{"formula": "Al2SSeTe", "sg": "Cm", "xc": "GW (G₀W₀@HSE06)", "calculated direct band gap [eV]": 2.867}
{"formula": "KAg2TlSe2", "sg": "P-3m1", "xc": "hybrid DFT (HSE06)", "calculated direct band gap [eV]": 0.901, "directionally averaged hole effective mass (harmonic mean) [m_0]": 0.580}
{"formula": "Cs2CaSnO4", "sg": "P2/m", "xc": "PBEsol+D3(BJ)", "calculated direct band gap [eV]": 2.058}
{"formula": "GaB4As3PSb", "sg": "P1", "case": "+2% biaxial strain parallel to (100), zero out-of-plane strain", "xc": "DFT (PBEsol)", "calculated direct band gap [eV]": 1.661}
{"formula": "Cl", "sg": "Pbca", "case": "at 2 GPa", "xc": "HSE12s", "calculated direct band gap [eV]": 3.918, "directionally averaged hole effective mass (harmonic mean) [m_0]": 2.521}
{"formula": "CdTiN2", "sg": "Pna21", "xc": "B3PW91", "calculated direct band gap [eV]": 3.935}
{"formula": "C10H8N2S", "sg": "P-1", "case": "at 1.5 GPa", "xc": "HSE06+D3(BJ)", "calculated direct band gap [eV]": 4.130, "directionally averaged hole effective mass (harmonic mean) [m_0]": 2.663}
{"formula": "CaBeAsH", "sg": "P3m1", "case": "cell parameters taken from CaBePH", "xc": "hybrid DFT (HSE06)", "calculated direct band gap [eV]": 3.044, "Hill shear modulus [GPa]": 66.47, "isotropic Young's modulus in the Voigt–Reuss–Hill (VRH) scheme [GPa]": 159.8, "elastic stiffness constant C11 [GPa]": 217.3, "elastic stiffness constant C12 [GPa]": 57.44, "elastic stiffness constant C13 [GPa]": 40.29}
{"formula": "PbSnO3", "sg": "P4/mbm", "xc": "hybrid DFT (HSE06)", "calculated direct band gap [eV]": 3.811, "experiment": "PbSnO3 (Fd-3m): band gap = 2.8 eV (powder, UV-vis diffuse reflectance)"}
{"formula": "InAl2B2Sb4P", "sg": "Imm2", "xc": "optPBE-vdW", "calculated direct band gap [eV]": 0.695}
{"formula": "YAl3B4O12", "sg": "R32", "case": "at 16 GPa", "xc": "hybrid DFT (HSE06)", "calculated direct band gap [eV]": 7.623, "experiment": "YAl3B4O12 (R32) at ambient pressure: optical gap = 7.29 eV (vacuum-ultraviolet transmission cutoff)"}
{"formula": "thoreaulite (Ta2SnO6)", "case": "under uniaxial strain of -2% in the [010] direction", "xc": "MS0", "calculated direct band gap [eV]": 2.326}
{"formula": "NaLi2Rh3O6", "sg": "R-3", "xc": "hybrid DFT (HSE06)", "calculated direct band gap [eV]": 3.376, "directionally averaged hole effective mass (harmonic mean) [m_0]": 2.196}
{"formula": "orthorhombic PbO", "xc": "MGGAC", "calculated direct band gap [eV]": 2.742, "experiment": "PbO (P4/nmm): smallest direct gap = 2.84 eV (300 K, optical absorption)"}
{"formula": "dry ice (CO2)", "case": "at 1.5 GPa", "xc": "HSE06+D3", "calculated direct band gap [eV]": 8.727}
{"formula": "Cs2InCl5", "sg": "P4/mmm", "xc": "hybrid DFT (HSE06)", "calculated direct band gap [eV]": 4.433}
{"formula": "BrI", "sg": "Cmcm", "case": "started as Cmc21", "xc": "DD-RSH-CAM", "calculated direct band gap [eV]": 2.213}
{"formula": "C10H8Br2Cl2N2Pd", "sg": "P-1", "case": "at 2 GPa", "xc": "r2SCAN+D3(BJ)-ATM", "calculated direct band gap [eV]": 2.579}
{"formula": "AlSCl", "sg": "R3m", "case": "under uniaxial strain of +0.8% in the [11-20] direction", "xc": "HSE06+D3", "calculated direct band gap [eV]": 5.154, "median optical transition energy [eV]": 9.371, "energy relative to the unstrained structure [meV/atom]": 0.364, "uniaxial stress (+ tensile, − compressive) [GPa]": 0.639}
{"formula": "NbVRu3Si2", "sg": "R3m", "case": "(0001) in-plane biaxial strain of +3%", "xc": "hybrid DFT (HSE06)", "calculated direct band gap [eV]": 1.303}
{"formula": "M'-YTaO4", "sg": "P2/c", "xc": "HSE06@PBE", "calculated direct band gap [eV]": 6.378, "experiment": "YTaO4 (C2/c): band gap = 5.0 eV (transmittance)"}
{"formula": "wurtzite GaP", "sg": "P63mc", "xc": "hybrid DFT (HSE06)", "calculated direct band gap [eV]": 2.176, "directionally averaged hole effective mass (harmonic mean) [m_0]": 0.285, "experiment": "GaP (F-43m): hole mass = 0.6 m_e (weighted average); GaP (wurtzite, P63mc): band gap = 2.13 eV (nanostructure, 4 K)"}
{"formula": "Na4Y2ScInTe8", "sg": "C2/m", "xc": "hybrid DFT (HSE06)", "calculated direct band gap [eV]": 0.292}
{"formula": "C4Br4S3", "sg": "P-1", "case": "cell parameters taken from C4Cl4S3", "xc": "HISS+SOC", "calculated direct band gap [eV]": 2.848}
{"formula": "BaRhO6I", "sg": "P312", "case": "at 5 GPa", "xc": "DD-r2SCANH", "calculated direct band gap [eV]": 4.681}
{"formula": "ZrTeS2", "sg": "Pm", "case": "(001) in-plane biaxial strain of +3%", "xc": "HSE12s", "calculated direct band gap [eV]": 1.060}
{"formula": "Mg2Hg4SSe5", "sg": "P3m1", "xc": "TPSSh", "calculated direct band gap [eV]": 0.348}
{"formula": "Kr", "sg": "Im-3m", "xc": "HSE06+D3", "calculated direct band gap [eV]": 8.642, "energy with respect to the hexagonal close-packed structure [meV/atom]": 3.83, "experiment": "Kr (solid, Fm-3m): band gap = 11.7 eV"}
{"formula": "C11H12FIN4O3", "sg": "P1", "xc": "revM11", "calculated direct band gap [eV]": 9.512}
{"formula": "Ga2Al4As3Sb3", "sg": "P3m1", "xc": "CAM-B3LYP", "calculated direct band gap [eV]": 2.992, "median optical transition energy [eV]": 7.033}
{"formula": "BeZn3Se4", "sg": "P-43m", "case": "under uniaxial strain of +1.5% in the [001] direction", "xc": "DFT (PBEsol)", "calculated direct band gap [eV]": 1.801}
{"formula": "GaAl4P4As", "sg": "I-4", "xc": "DFT (r2SCAN)", "calculated direct band gap [eV]": 2.364}